First-principles data

(11$\bar{2}$0)-oriented rhombohedral Nb$_{2}$WTiC$_{4}$ surface (No. 160), 7.7 Å film by HSE06 -> electron work function 3.91 eV
CaMgO$_{2}$, (010) thin film, about 9 Å thick, with Cu for the outermost Mg by r2SCAN -> IP 4.23 eV
cubic PtAg$_{3}$ (No. 221) by AM05 -> D(E) averaged from about 0.4 eV below to about 0.4 eV above E$_{F}$ 0.358 states/eV per atom
orthorhombic InS (No. 58) by r²SCAN+SOC -> theoretical maximum gap around the Fermi energy 1.798 eV, theoretical highest occupied to lowest unoccupied eigenvalue gap 1.798 eV [measured: band gap 1.9 eV (single crystal, 300 K, optical measurements)]